Relaxed structures from a DFT study of Cu on Al's site in AlSb (F-43m)

They can include metastable forms and reference structures, such as a clean host or a free molecule. Learned potentials proposed many of the starting structures, and made any amorphous part.

A periodic cell (Al26CuSb27, charge -2), relaxed in r2SCAN+rVV10 with forces of up to 0.15 eV/Å left:
54
Lattice="9.2372 0 -9.2372 0 9.2372 -9.2372 9.2372 9.2372 0" pbc="T T T"
Al 12.274 12.273 -18.419
Al 15.434 15.433 -18.407
Sb 10.671 10.686 -17.04
Sb 13.85 13.848 -16.953
Sb 17.007 17.027 -17.004
Al 12.267 9.304 -15.444
Al 9.289 12.272 -15.439
Al 15.38 12.319 -15.379
Al 12.319 15.373 -15.392
Al 18.409 15.433 -15.429
Al 15.42 18.421 -15.421
Sb 10.775 7.702 -13.884
Sb 13.857 10.747 -13.856
Sb 7.689 10.785 -13.875
Sb 10.759 13.845 -13.863
Sb 13.855 16.93 -13.857
Sb 16.95 13.849 -13.848
Al 12.31 6.178 -12.308
Al 9.236 9.239 -12.334
Al 15.445 9.3 -12.266
Al 6.17 12.324 -12.305
Al 12.332 12.318 -12.333
Al 18.421 12.273 -12.275
Al 9.31 15.432 -12.277
Al 15.392 15.377 -12.318
Al 12.294 18.421 -12.289
Sb 10.782 4.601 -10.783
Sb 7.697 7.698 -10.776
Sb 13.885 7.701 -10.772
Sb 4.601 10.787 -10.783
Sb 10.779 10.781 -10.778
Sb 13.86 13.849 -10.761
Sb 7.703 13.892 -10.773
Sb 17.034 10.692 -10.675
Sb 10.709 17.028 -10.703
Al 15.433 12.274 -9.291
Al 12.283 15.434 -9.299
Al 9.237 6.136 -9.237
Al 6.14 9.239 -9.236
Al 12.334 9.238 -9.236
Al 9.239 12.336 -9.234
Cu 9.236 18.453 -9.238
Sb 7.689 4.601 -7.693
Sb 4.592 7.702 -7.697
Sb 10.777 7.696 -7.697
Sb 7.697 10.781 -7.693
Sb 13.872 10.786 -7.69
Sb 10.777 13.892 -7.697
Al 6.167 6.178 -6.162
Al 12.307 12.323 -6.164
Al 9.238 9.236 -6.137
Sb 4.619 4.632 -4.617
Sb 7.703 7.699 -4.585
Sb 10.784 10.783 -4.598

A periodic cell (Al26CuSb27), relaxed in r2SCAN+rVV10 with forces of up to 0.16 eV/Å left:
54
Lattice="9.2372 0 -9.2372 0 9.2372 -9.2372 9.2372 9.2372 0" pbc="T T T"
Al 12.271 12.305 -18.425
Sb 10.675 10.661 -17.039
Sb 17.028 16.929 -17.026
Sb 13.841 13.859 -16.936
Al 12.282 9.303 -15.438
Al 9.299 12.307 -15.446
Al 15.379 12.331 -15.388
Sb 10.794 7.692 -13.882
Sb 7.723 10.778 -13.885
Sb 13.853 10.759 -13.863
Sb 10.781 13.863 -13.873
Sb 16.925 13.862 -13.851
Sb 13.852 16.97 -13.862
Al 6.152 6.19 -12.324
Al 9.256 9.237 -12.34
Al 15.427 9.3 -12.292
Al 12.332 12.336 -12.337
Al 18.414 12.312 -12.281
Al 9.245 15.406 -12.31
Sb 10.775 4.601 -10.783
Sb 7.706 7.713 -10.783
Sb 13.875 7.693 -10.797
Sb 4.597 10.777 -10.759
Sb 10.787 10.783 -10.796
Sb 7.685 13.836 -10.794
Sb 13.865 13.865 -10.785
Sb 17.025 10.671 -10.695
Sb 10.681 16.934 -10.69
Al 12.328 9.236 -9.262
Al 15.438 12.312 -9.296
Al 9.238 6.161 -9.248
Al 6.15 9.238 -9.232
Al 9.237 12.316 -9.248
Al 6.171 15.405 -9.235
Al 12.299 15.41 -9.244
Sb 7.704 4.604 -7.706
Sb 4.605 7.698 -7.691
Sb 10.769 7.714 -7.712
Sb 7.688 10.785 -7.697
Sb 13.879 10.774 -7.731
Sb 10.787 13.83 -7.694
Al 6.22 0.013 -6.223
Al 6.164 6.167 -6.167
Al 12.316 6.189 -6.165
Al 9.222 9.24 -6.155
Al 12.324 12.295 -6.158
Al 9.233 15.402 -6.174
Sb 4.62 4.606 -4.629
Sb 7.687 7.697 -4.607
Sb 10.749 10.777 -4.601
Al 6.152 3.062 -3.094
Al 3.081 6.163 -3.085
Al 3.015 0.014 -3.022
Cu 9.227 9.227 -0.011

A periodic cell (Al26CuSb27, atomic moments summing to 1.1 μB), relaxed in r2SCAN+rVV10:
54
Lattice="9.2372 0 -9.2372 0 9.2372 -9.2372 9.2372 9.2372 0" pbc="T T T"
Al 12.292 12.274 -18.445
Sb 10.73 10.66 -16.981
Sb 16.97 17.009 -16.986
Sb 13.855 13.849 -16.945
Al 9.232 6.207 -15.409
Al 12.319 9.271 -15.396
Al 9.272 12.276 -15.421
Al 15.399 12.327 -15.397
Al 12.314 15.384 -15.398
Sb 10.789 7.707 -13.851
Sb 13.855 10.795 -13.855
Sb 10.766 13.852 -13.855
Sb 16.948 13.852 -13.854
Sb 13.857 16.917 -13.854
Sb 7.705 10.784 -13.848
Al 12.305 6.15 -12.31
Al 6.167 6.15 -12.307
Al 9.241 9.238 -12.311
Al 15.384 9.255 -12.326
Al 6.168 12.331 -12.306
Al 12.314 12.327 -12.313
Sb 10.774 4.589 -10.769
Sb 7.707 7.691 -10.769
Sb 13.844 7.698 -10.788
Sb 4.63 10.78 -10.767
Sb 10.773 10.788 -10.771
Sb 7.7 13.878 -10.774
Sb 13.858 13.851 -10.764
Sb 16.968 10.655 -10.745
Sb 10.727 17.01 -10.742
Cu 9.239 0.022 -9.235
Al 9.238 6.139 -9.236
Al 3.064 6.207 -9.237
Al 15.405 6.197 -9.23
Al 6.167 9.236 -9.231
Al 12.308 9.232 -9.241
Al 9.237 12.335 -9.237
Al 15.421 12.273 -9.244
Sb 7.706 4.589 -7.698
Sb 4.628 7.704 -7.684
Sb 10.771 7.685 -7.699
Sb 7.705 10.787 -7.699
Sb 13.837 10.777 -7.697
Sb 10.773 13.879 -7.7
Al 6.164 0.02 -6.159
Al 3.077 3.104 -6.159
Al 6.164 6.146 -6.163
Al 9.232 9.232 -6.162
Sb 4.622 4.621 -4.609
Sb 7.685 7.697 -4.625
Sb 10.775 10.781 -4.634
Al 3.078 0.022 -3.074
Al 9.247 6.196 -3.069
Al 9.224 12.275 -3.052

A periodic cell (Al26CuSb27, charge -1, atomic moments summing to 0.6 μB), relaxed in r2SCAN+rVV10:
54
Lattice="9.2372 0 -9.2372 0 9.2372 -9.2372 9.2372 9.2372 0" pbc="T T T"
Al 12.279 12.295 -18.425
Al 15.419 15.418 -18.441
Sb 10.697 10.694 -17.011
Sb 17.022 16.964 -17.002
Sb 13.846 13.86 -16.938
Al 6.207 9.236 -15.433
Al 12.285 9.295 -15.425
Al 9.286 12.295 -15.431
Al 15.383 12.328 -15.38
Al 18.454 15.412 -15.403
Sb 10.785 7.704 -13.866
Sb 7.711 10.788 -13.863
Sb 13.859 10.762 -13.852
Sb 10.773 13.857 -13.865
Sb 13.857 16.957 -13.853
Sb 16.937 13.859 -13.84
Al 6.157 6.17 -12.312
Al 12.318 6.177 -12.305
Al 3.039 9.236 -12.266
Al 9.247 9.242 -12.321
Al 15.436 9.299 -12.275
Al 6.165 12.322 -12.309
Al 12.331 12.328 -12.328
Al 18.433 12.302 -12.275
Al 9.271 15.415 -12.293
Sb 10.784 4.612 -10.774
Sb 7.704 7.71 -10.767
Sb 13.878 7.707 -10.774
Sb 4.611 10.788 -10.763
Sb 10.788 10.788 -10.777
Sb 7.701 13.866 -10.772
Sb 13.868 13.858 -10.77
Sb 17.022 10.702 -10.692
Sb 10.706 16.963 -10.692
Al 15.437 12.301 -9.276
Al 12.305 15.415 -9.253
Cu 9.239 0.003 -9.235
Al 9.241 6.152 -9.232
Al 6.151 9.242 -9.226
Al 12.331 9.241 -9.238
Al 9.243 12.326 -9.23
Sb 7.699 4.613 -7.689
Sb 4.608 7.705 -7.686
Sb 10.776 7.712 -7.695
Sb 7.697 10.787 -7.686
Sb 13.873 10.787 -7.701
Sb 10.787 13.861 -7.685
Al 6.169 6.177 -6.153
Al 12.319 6.166 -6.154
Al 3.088 3.083 -6.147
Al 9.235 9.242 -6.141
Sb 4.626 4.631 -4.609
Sb 7.7 7.705 -4.594
Sb 10.772 10.787 -4.6

A periodic cell (Al26CuSb27, charge +2), relaxed in r2SCAN+rVV10 with forces of up to 0.17 eV/Å left:
54
Lattice="9.2372 0 -9.2372 0 9.2372 -9.2372 9.2372 9.2372 0" pbc="T T T"
Sb 10.726 10.58 -16.984
Sb 13.843 13.832 -16.954
Sb 16.948 17.029 -16.987
Al 9.24 6.229 -15.409
Al 12.339 9.252 -15.377
Al 9.256 12.248 -15.423
Sb 13.848 10.807 -13.859
Sb 10.752 13.835 -13.861
Sb 16.939 13.839 -13.867
Sb 13.844 16.867 -13.866
Sb 10.785 7.699 -13.838
Sb 7.689 10.766 -13.843
Al 6.168 6.142 -12.305
Al 9.23 9.236 -12.305
Al 12.29 12.329 -12.307
Sb 10.758 4.554 -10.765
Sb 7.702 7.674 -10.777
Sb 13.815 7.69 -10.795
Sb 16.944 10.597 -10.769
Sb 4.633 10.762 -10.786
Sb 10.755 10.781 -10.773
Sb 13.847 13.837 -10.771
Sb 7.694 13.892 -10.775
Sb 10.717 17.03 -10.768
Al 9.232 6.133 -9.246
Al 3.059 6.234 -9.229
Al 15.386 6.215 -9.25
Al 6.175 9.237 -9.247
Al 12.284 9.234 -9.248
Al 3.052 12.249 -9.228
Al 9.225 12.347 -9.246
Al 15.408 12.257 -9.231
Sb 7.715 4.555 -7.715
Sb 4.642 7.7 -7.694
Sb 10.759 7.674 -7.711
Sb 7.699 10.782 -7.714
Sb 13.818 10.76 -7.701
Sb 10.758 13.891 -7.716
Al 3.062 3.118 -6.173
Al 6.165 6.127 -6.181
Al 12.289 6.135 -6.182
Al 9.224 9.234 -6.186
Al 6.163 12.328 -6.181
Al 6.128 0.026 -6.137
Sb 7.673 7.693 -4.654
Sb 10.772 10.764 -4.656
Sb 4.614 4.611 -4.625
Al 3.096 0.027 -3.11
Al 6.165 3.112 -3.073
Al 3.057 6.127 -3.074
Al 9.221 6.212 -3.091
Al 6.109 9.231 -3.122
Al 9.231 12.257 -3.066
Cu 9.231 9.24 -0.01

A periodic cell (Al26CuSb27, charge +2, atomic moments summing to 1 μB), relaxed in r2SCAN+rVV10 with forces of up to 0.16 eV/Å left:
54
Lattice="9.2372 0 -9.2372 0 9.2372 -9.2372 9.2372 9.2372 0" pbc="T T T"
Al 12.254 12.278 -18.436
Sb 10.663 10.648 -16.977
Sb 13.854 13.843 -16.96
Sb 17.023 16.963 -16.98
Al 9.252 6.169 -15.383
Al 12.28 9.283 -15.393
Al 9.242 12.295 -15.401
Al 15.387 12.326 -15.41
Sb 13.85 10.773 -13.869
Sb 10.784 13.832 -13.873
Sb 16.916 13.844 -13.86
Sb 13.847 16.923 -13.865
Sb 10.777 7.69 -13.837
Sb 7.691 10.772 -13.838
Al 12.308 6.153 -12.298
Al 9.22 9.237 -12.299
Al 12.312 12.321 -12.315
Al 15.384 15.397 -12.315
Sb 10.761 4.58 -10.776
Sb 7.68 7.675 -10.767
Sb 13.875 7.689 -10.8
Sb 17.006 10.651 -10.764
Sb 4.589 10.765 -10.764
Sb 10.774 10.76 -10.78
Sb 7.695 13.846 -10.8
Sb 13.846 13.846 -10.772
Sb 10.666 16.955 -10.759
Al 12.316 9.231 -9.251
Cu 18.466 9.26 -9.257
Al 15.433 12.277 -9.271
Al 9.222 6.142 -9.241
Al 6.138 9.243 -9.234
Al 9.229 12.33 -9.248
Al 12.276 15.43 -9.234
Sb 7.692 4.58 -7.705
Sb 4.585 7.7 -7.692
Sb 10.776 7.667 -7.721
Sb 7.692 10.765 -7.714
Sb 13.861 10.758 -7.724
Sb 10.766 13.845 -7.7
Al 6.184 0.028 -6.178
Al 6.14 6.157 -6.182
Al 12.314 6.154 -6.172
Al 9.235 9.237 -6.185
Al 12.326 12.32 -6.18
Sb 7.686 7.682 -4.656
Sb 4.606 4.612 -4.627
Sb 10.765 10.77 -4.649
Al 6.126 3.087 -3.069
Al 9.22 6.161 -3.116
Al 6.165 9.267 -3.103
Al 12.276 9.264 -3.073
Al 9.22 12.298 -3.086
Al 6.186 6.188 -0.012

A periodic cell (Al26CuSb27, charge +1, atomic moments summing to 0.5 μB), relaxed in r2SCAN+rVV10 with forces of up to 0.13 eV/Å left:
54
Lattice="9.2372 0 -9.2372 0 9.2372 -9.2372 9.2372 9.2372 0" pbc="T T T"
Al 12.287 12.285 -18.442
Sb 10.712 10.634 -17.006
Sb 16.986 16.986 -17.012
Sb 13.849 13.852 -16.943
Al 9.237 6.204 -15.416
Al 12.313 9.28 -15.407
Al 9.284 12.285 -15.432
Al 15.396 12.333 -15.404
Sb 10.791 7.697 -13.861
Sb 7.713 10.777 -13.864
Sb 13.852 10.789 -13.865
Sb 10.775 13.854 -13.867
Sb 16.937 13.852 -13.859
Sb 13.858 16.926 -13.861
Al 6.166 6.168 -12.313
Al 9.247 9.239 -12.322
Al 15.385 9.268 -12.331
Al 12.314 12.334 -12.321
Al 18.454 12.29 -12.295
Sb 10.771 4.583 -10.771
Sb 7.705 7.699 -10.778
Sb 13.849 7.692 -10.796
Sb 4.618 10.774 -10.768
Sb 10.776 10.783 -10.784
Sb 7.697 13.864 -10.785
Sb 13.861 13.851 -10.777
Sb 16.984 10.636 -10.741
Sb 10.704 16.988 -10.736
Al 12.314 9.238 -9.254
Al 15.429 12.288 -9.258
Cu 9.235 0.015 -9.244
Al 3.061 6.207 -9.239
Al 9.238 6.154 -9.245
Al 15.404 6.193 -9.245
Al 6.162 9.239 -9.236
Al 9.233 12.329 -9.246
Sb 7.714 4.585 -7.708
Sb 4.623 7.698 -7.691
Sb 10.772 7.697 -7.71
Sb 7.698 10.781 -7.702
Sb 13.854 10.771 -7.714
Sb 10.771 13.866 -7.709
Al 6.18 0.025 -6.179
Al 3.074 3.094 -6.169
Al 6.165 6.149 -6.172
Al 12.312 6.168 -6.17
Al 9.228 9.236 -6.167
Sb 4.619 4.608 -4.625
Sb 7.682 7.693 -4.629
Sb 10.767 10.772 -4.629
Al 3.064 0.026 -3.067
Al 6.163 3.088 -3.082
Al 3.071 6.149 -3.08
Al 9.238 6.192 -3.08

A periodic cell (Al26CuSb27, charge +1, atomic moments summing to 1.6 μB), relaxed in r2SCAN+rVV10:
54
Lattice="9.2372 0 -9.2372 0 9.2372 -9.2372 9.2372 9.2372 0" pbc="T T T"
Al 12.28 12.286 -18.438
Sb 10.72 10.681 -16.956
Sb 13.87 13.857 -16.953
Sb 17.002 16.991 -16.977
Al 9.253 6.189 -15.395
Al 12.312 9.284 -15.386
Al 9.259 12.296 -15.406
Al 15.406 12.336 -15.402
Al 12.329 15.393 -15.4
Sb 13.861 10.797 -13.86
Sb 10.785 13.851 -13.867
Sb 16.947 13.856 -13.856
Sb 13.868 16.931 -13.859
Sb 10.79 7.702 -13.843
Sb 7.699 10.792 -13.842
Al 12.312 6.157 -12.302
Al 9.228 9.245 -12.312
Al 15.397 9.267 -12.336
Al 12.315 12.333 -12.31
Al 15.397 15.386 -12.314
Sb 10.774 4.595 -10.77
Sb 7.693 7.681 -10.772
Sb 13.867 7.698 -10.793
Sb 16.982 10.674 -10.767
Sb 4.613 10.787 -10.769
Sb 10.779 10.764 -10.778
Sb 7.708 13.865 -10.787
Sb 13.851 13.858 -10.76
Sb 10.704 16.987 -10.752
Al 15.435 12.282 -9.258
Cu 9.246 0.055 -9.24
Al 3.057 6.201 -9.227
Al 9.237 6.152 -9.237
Al 12.325 9.244 -9.239
Al 6.155 9.251 -9.24
Al 9.243 12.336 -9.243
Sb 7.705 4.596 -7.701
Sb 4.612 7.71 -7.687
Sb 10.787 7.679 -7.706
Sb 7.706 10.773 -7.708
Sb 13.861 10.782 -7.708
Sb 10.774 13.866 -7.697
Al 6.182 0.03 -6.168
Al 3.09 3.098 -6.169
Al 6.164 6.163 -6.175
Al 9.248 9.248 -6.168
Sb 4.622 4.631 -4.624
Sb 7.698 7.695 -4.64
Sb 10.784 10.786 -4.638
Al 3.068 0.022 -3.074
Al 6.15 3.101 -3.069
Al 9.241 6.178 -3.092
Al 9.234 12.29 -3.069
Al 6.184 6.194 -0.009

A periodic cell (Al63CuSb64, atomic moments summing to 1.1 μB), relaxed in r2SCAN+rVV10:
128
Lattice="-12.3163 0 12.3163 0 12.3163 12.3163 -12.3163 12.3163 0" pbc="T T T"
Al -3.062 0.005 3.064
Al -9.249 6.178 3.069
Al -6.157 9.233 3.08
Al -12.329 9.288 3.061
Sb -4.615 4.61 4.609
Sb -7.704 7.696 4.62
Sb -10.765 10.785 4.618
Sb -13.847 13.856 4.618
Al -6.158 0.021 6.159
Al -6.163 6.148 6.153
Al -12.32 6.16 6.161
Al -15.386 9.245 6.168
Al -9.244 9.235 6.16
Al -3.085 9.235 6.151
Al -12.307 12.317 6.159
Al -6.163 12.317 6.157
Al -15.385 15.403 6.158
Sb -7.704 4.611 7.705
Sb -10.774 7.686 7.705
Sb -4.627 7.692 7.692
Sb -13.842 10.781 7.709
Sb -7.708 10.779 7.695
Sb -16.925 13.866 7.707
Sb -10.775 13.864 7.702
Sb -13.853 16.948 7.703
Al -15.391 6.148 9.241
Al -3.074 6.177 9.242
Al -18.466 9.245 9.248
Al -12.315 9.226 9.243
Al -6.167 9.236 9.232
Al -15.386 12.319 9.245
Al -9.243 12.316 9.24
Al -18.473 15.401 9.25
Al -12.312 15.405 9.239
Al -6.16 15.396 9.236
Al -9.243 18.489 9.245
Al -9.254 0.004 9.253
Al -9.253 6.135 9.25
Sb -10.789 4.575 10.784
Sb -13.85 7.683 10.782
Sb -7.708 7.688 10.772
Sb -16.92 10.779 10.789
Sb -10.783 10.772 10.78
Sb -4.626 10.783 10.761
Sb -20.014 13.852 10.786
Sb -13.85 13.869 10.782
Sb -7.705 13.861 10.776
Sb -16.928 16.948 10.78
Sb -10.783 16.95 10.783
Sb -13.854 20.041 10.778
Cu -12.314 0.041 12.319
Al -12.317 6.132 12.315
Al -18.471 6.159 12.316
Al -6.163 6.16 12.317
Al -15.388 9.225 12.319
Al -9.246 9.226 12.315
Al -21.572 9.288 12.306
Al -3.059 9.289 12.319
Al -18.471 12.314 12.325
Al -12.317 12.318 12.318
Al -6.162 12.315 12.311
Al -21.583 15.347 12.346
Al -15.393 15.404 12.321
Al -9.24 15.405 12.314
Al -12.315 18.503 12.318
Sb -13.847 4.574 13.845
Sb -7.712 10.777 13.848
Sb -23.126 13.733 13.824
Sb -4.616 13.854 13.849
Sb -16.927 20.03 13.849
Sb -13.8 23.17 13.8
Sb -16.928 7.687 13.862
Sb -10.782 7.679 13.852
Sb -20.012 10.783 13.869
Sb -13.852 10.77 13.855
Sb -16.929 13.862 13.859
Sb -10.782 13.869 13.852
Sb -20.021 16.92 13.857
Sb -13.85 16.95 13.851
Sb -7.705 16.947 13.856
Sb -10.78 20.049 13.853
Al -15.381 6.134 15.381
Al -12.318 9.222 15.39
Al -6.16 9.248 15.388
Al -21.54 12.346 15.408
Al -15.39 12.316 15.394
Al -9.25 12.316 15.389
Al -24.599 15.349 15.367
Al -18.467 15.401 15.402
Al -12.32 15.405 15.395
Al -6.163 15.396 15.385
Al -21.552 18.469 15.397
Al -15.388 18.49 15.39
Sb -13.861 7.686 16.929
Sb -16.938 10.782 16.93
Sb -10.792 10.775 16.926
Sb -13.857 13.864 16.932
Sb -7.712 13.862 16.929
Sb -23.09 16.921 16.929
Sb -10.779 16.949 16.928
Sb -16.927 16.952 16.934
Sb -20.015 20.023 16.934
Sb -13.851 20.029 16.931
Sb -16.929 23.094 16.936
Sb -19.999 13.869 16.95
Al -12.312 6.159 18.47
Al -9.245 9.247 18.472
Al -12.326 12.315 18.475
Al -21.546 15.402 18.482
Al -15.398 15.398 18.474
Al -9.251 15.402 18.475
Al -18.472 18.485 18.476
Sb -13.875 10.782 20.01
Sb -16.953 13.862 19.997
Sb -10.785 13.854 20.017
Sb -13.854 16.925 20.018
Sb -20.013 16.952 20.023
Sb -23.099 20.03 20.022
Sb -16.929 20.015 20.022
Sb -20.014 23.093 20.019
Al -15.409 12.346 21.542
Al -12.311 9.289 21.572
Al -12.354 15.347 21.58
Sb -13.821 13.733 23.126
Sb -16.93 16.924 23.094
Sb -20.018 20.028 23.097
Sb -23.15 23.17 23.147
Al -15.367 15.346 24.597

A periodic cell (Al63CuSb64, charge -1, atomic moments summing to 0.6 μB), relaxed in r2SCAN+rVV10:
128
Lattice="-12.3163 0 12.3163 0 12.3163 12.3163 -12.3163 12.3163 0" pbc="T T T"
Al -6.139 3.068 3.069
Al -9.233 6.15 3.084
Al -6.168 9.245 3.075
Sb -4.61 4.613 4.617
Sb -7.691 7.693 4.625
Sb -10.772 10.776 4.598
Sb -13.838 13.856 4.591
Al -9.241 9.245 6.149
Al -12.309 12.312 6.137
Al -15.381 15.382 6.143
Al -6.158 0.005 6.158
Al -9.247 3.068 6.176
Al -12.323 6.16 6.162
Al -6.152 6.152 6.163
Al -15.394 9.246 6.154
Al -3.072 9.245 6.17
Sb -7.697 4.611 7.705
Sb -10.77 7.696 7.696
Sb -4.611 7.691 7.704
Sb -13.848 10.783 7.694
Sb -7.689 10.773 7.694
Sb -16.932 13.857 7.697
Sb -10.773 13.854 7.687
Sb -13.852 16.927 7.69
Al -9.245 6.149 9.247
Al -15.401 6.167 9.233
Al -18.483 9.246 9.244
Al -12.314 9.234 9.235
Al -6.144 9.244 9.243
Al -15.392 12.315 9.239
Al -9.229 12.319 9.23
Al -12.305 15.395 9.234
Al -15.39 18.462 9.243
Al -18.488 15.38 9.25
Sb -10.782 4.6 10.779
Sb -13.853 7.697 10.78
Sb -7.691 7.695 10.773
Sb -16.938 10.784 10.784
Sb -10.769 10.777 10.773
Sb -4.598 10.78 10.772
Sb -20.042 13.855 10.794
Sb -13.848 13.858 10.778
Sb -7.688 13.858 10.773
Sb -16.942 16.925 10.781
Sb -10.771 16.939 10.781
Sb -13.859 20.011 10.769
Cu -12.317 0.02 12.316
Al -12.318 6.142 12.315
Al -18.47 6.16 12.312
Al -15.397 9.235 12.318
Al -9.233 9.232 12.315
Al -18.496 12.312 12.323
Al -12.312 12.312 12.32
Al -6.139 12.315 12.309
Al -15.396 15.391 12.324
Al -9.229 15.394 12.315
Al -18.475 18.473 12.323
Al -12.314 18.487 12.319
Al -15.365 21.573 12.331
Al -9.269 21.572 12.301
Al -21.596 15.373 12.366
Sb -7.693 10.782 13.848
Sb -23.166 13.781 13.786
Sb -4.591 13.856 13.839
Sb -16.928 20.017 13.85
Sb -13.762 23.112 13.767
Sb -13.853 4.599 13.852
Sb -16.935 7.697 13.863
Sb -10.78 7.695 13.851
Sb -20.036 10.778 13.862
Sb -13.858 10.777 13.864
Sb -16.945 13.854 13.859
Sb -10.771 13.857 13.86
Sb -20.024 16.938 13.853
Sb -13.851 16.936 13.858
Sb -7.686 16.93 13.858
Sb -10.768 20.008 13.869
Al -15.331 24.615 15.331
Al -15.383 6.15 15.388
Al -9.233 6.165 15.399
Al -12.315 9.233 15.4
Al -6.149 9.243 15.387
Al -15.402 12.319 15.404
Al -9.233 12.312 15.399
Al -21.591 12.364 15.361
Al -24.581 15.374 15.356
Al -18.49 15.396 15.398
Al -12.317 15.394 15.403
Al -15.399 18.475 15.399
Al -12.338 21.565 15.373
Sb -13.857 7.696 16.942
Sb -16.939 10.774 16.943
Sb -10.783 10.783 16.941
Sb -20.02 13.845 16.931
Sb -13.86 13.858 16.945
Sb -7.696 13.862 16.936
Sb -23.095 16.94 16.926
Sb -16.944 16.934 16.935
Sb -10.775 16.93 16.947
Sb -20.011 20.032 16.934
Sb -13.86 20.016 16.938
Sb -16.917 23.106 16.914
Al -9.241 9.243 18.481
Al -18.475 12.328 18.474
Al -12.324 12.315 18.494
Al -21.549 15.399 18.461
Al -15.402 15.403 18.485
Al -24.624 18.473 18.474
Al -18.476 18.484 18.473
Sb -13.859 10.778 20.034
Sb -16.931 13.846 20.016
Sb -10.794 13.857 20.041
Sb -20.008 16.933 20.009
Sb -13.856 16.942 20.022
Sb -23.088 20.009 20.016
Sb -16.94 20.031 20.013
Sb -20.034 23.107 20.033
Al -18.46 15.4 21.549
Al -15.36 12.365 21.586
Al -12.371 15.374 21.591
Al -21.542 18.475 21.554
Al -24.611 21.566 21.574
Al -21.619 24.615 21.617
Sb -16.926 16.94 23.096
Sb -20.016 20.021 23.102
Sb -13.784 13.779 23.162
Sb -23.189 23.112 23.181
Al -15.355 15.372 24.58

A periodic cell (Al63CuSb64, charge -2), relaxed in r2SCAN+rVV10:
128
Lattice="-12.3163 0 12.3163 0 12.3163 12.3163 -12.3163 12.3163 0" pbc="T T T"
Al -6.147 3.076 3.07
Sb -4.619 4.631 4.619
Sb -7.701 7.713 4.615
Sb -10.786 10.782 4.588
Sb -13.863 13.857 4.595
Al -3.069 3.077 6.146
Al -9.254 9.259 6.144
Al -12.323 12.316 6.131
Al -9.247 3.076 6.172
Al -6.158 6.173 6.159
Al -18.472 12.313 6.158
Sb -7.698 4.631 7.699
Sb -10.776 7.701 7.692
Sb -4.614 7.71 7.704
Sb -13.861 10.778 7.688
Sb -7.694 10.778 7.693
Sb -16.936 13.867 7.696
Sb -10.783 13.854 7.688
Sb -13.859 16.944 7.697
Al -6.169 3.076 9.247
Al -9.251 6.154 9.249
Al -12.324 9.234 9.232
Al -15.399 12.316 9.233
Al -9.233 12.322 9.233
Al -12.312 15.402 9.233
Al -6.144 9.257 9.252
Al -15.38 18.495 9.252
Sb -10.776 4.595 10.775
Sb -13.855 7.687 10.779
Sb -7.693 7.7 10.774
Sb -16.944 10.779 10.774
Sb -10.774 10.774 10.772
Sb -4.59 10.78 10.785
Sb -20.036 13.857 10.77
Sb -13.856 13.862 10.776
Sb -7.689 13.854 10.783
Sb -16.934 16.944 10.774
Sb -10.777 16.945 10.779
Sb -13.851 20.047 10.781
Al -12.317 6.129 12.316
Al -15.4 9.235 12.31
Al -9.233 9.234 12.322
Al -18.501 12.317 12.311
Al -12.315 12.316 12.318
Al -6.132 12.316 12.322
Al -15.399 15.401 12.322
Al -9.233 15.401 12.314
Al -18.476 18.474 12.326
Al -12.316 18.502 12.317
Cu -12.315 24.62 12.317
Al -21.595 15.35 12.363
Al -15.355 21.593 12.376
Sb -20.042 10.782 13.848
Sb -23.179 13.779 13.768
Sb -20.02 16.926 13.841
Sb -16.932 20.014 13.848
Sb -13.786 23.175 13.783
Sb -13.858 4.595 13.857
Sb -16.94 7.701 13.858
Sb -10.779 7.688 13.853
Sb -13.858 10.774 13.86
Sb -7.689 10.778 13.859
Sb -16.944 13.853 13.851
Sb -10.773 13.86 13.861
Sb -4.597 13.857 13.862
Sb -13.853 16.946 13.856
Sb -7.698 16.945 13.86
Sb -10.781 20.048 13.852
Al -21.603 12.371 15.345
Al -15.383 6.153 15.383
Al -12.31 9.233 15.401
Al -18.487 9.259 15.381
Al -15.398 12.322 15.4
Al -9.231 12.313 15.402
Al -24.586 15.349 15.352
Al -18.488 15.393 15.396
Al -12.319 15.401 15.401
Al -21.554 18.456 15.395
Al -15.401 18.479 15.403
Al -9.251 18.497 15.382
Al -18.469 21.541 15.399
Al -12.378 21.596 15.353
Al -15.363 24.577 15.361
Sb -13.858 7.7 16.941
Sb -16.936 10.778 16.942
Sb -10.773 10.776 16.946
Sb -20.022 13.841 16.926
Sb -13.849 13.854 16.945
Sb -7.695 13.866 16.939
Sb -23.107 16.926 16.927
Sb -16.932 16.921 16.934
Sb -10.772 16.945 16.936
Sb -20.017 20.002 16.932
Sb -13.849 20.017 16.933
Sb -16.94 23.098 16.932
Al -15.378 9.256 18.491
Al -18.474 12.332 18.475
Al -12.311 12.315 18.502
Al -21.553 15.392 18.46
Al -15.396 15.393 18.49
Al -24.621 18.473 18.473
Al -18.474 18.461 18.474
Al -12.328 18.474 18.476
Al -21.545 21.543 18.483
Al -15.405 21.545 18.466
Sb -13.847 10.78 20.045
Sb -16.926 13.841 20.024
Sb -10.771 13.856 20.037
Sb -20.015 16.921 20.015
Sb -13.841 16.926 20.022
Sb -23.099 20.013 20.017
Sb -16.931 20.001 20.016
Sb -20.007 23.098 20.013
Al -21.545 18.478 21.548
Al -18.479 21.542 21.548
Al -15.346 12.368 21.604
Al -12.365 15.347 21.598
Al -18.461 15.392 21.553
Al -15.395 18.455 21.554
Al -24.57 21.593 21.596
Al -21.585 24.576 21.586
Sb -16.928 16.926 23.108
Sb -20.015 20.015 23.101
Sb -13.769 13.775 23.182
Sb -23.164 23.176 23.164
Al -15.353 15.348 24.585
Al -18.473 18.474 24.623
Al -21.594 21.595 24.573
